crystal; space group; system; functional; remark; calculated band-gap energy [eV]; measured
B2 TiCo; Pm-3m; +3% biaxial strain in the (110) plane, other dimensions held; HSE; doubtful; 0.0; unstrained TiCo (Pm-3m): band gap = 0 eV (a metal, no gap)
BaBiPO₆; P312, trigonal; -; HSE; -; 2.9; -
BaGaAlSe₄; P4/nbm, tetragonal; +0.75% biaxial strain in the (001) plane; r²SCAN; -; 2.4; -
LaSi₂Al₂; I4/mmm, tetragonal; -; HISS; -; 0.0; -
In₄Al₂P₃Sb₃; P3m1, trigonal; +1.6% uniaxial strain along [11-20], other dimensions held; mBEEF; -; 0.0; -
Y₂Co₂Cu; Immm, orthorhombic; on the lattice of Y2Ir2Cu; PBEsol+SOC; -; 0.0; -
FrKCl₂; R-3m, rhombohedral; -; HSE; -; 5.8; -
HfSnPtSe₃S₃; P1, triclinic; -; HSE; -; 1.7; -
Ba₂SrLa₃N₃O₃; Cm, monoclinic; -; HSE; -; 2.2; -
YGaCO; R-3m, rhombohedral; -4.5% uniaxial strain along [1-100], other dimensions held; GGA-PBEsol; -; 0.5; -
MgTe; P42/mnm; -; HSE; -; 3.2; MgTe (F-43m): band gap = 3.5 eV (quoted in the Experimental column of Table 1)
IrNiSn₄; R-3m, rhombohedral; -; GGA-PBEsol; -; 0.0; -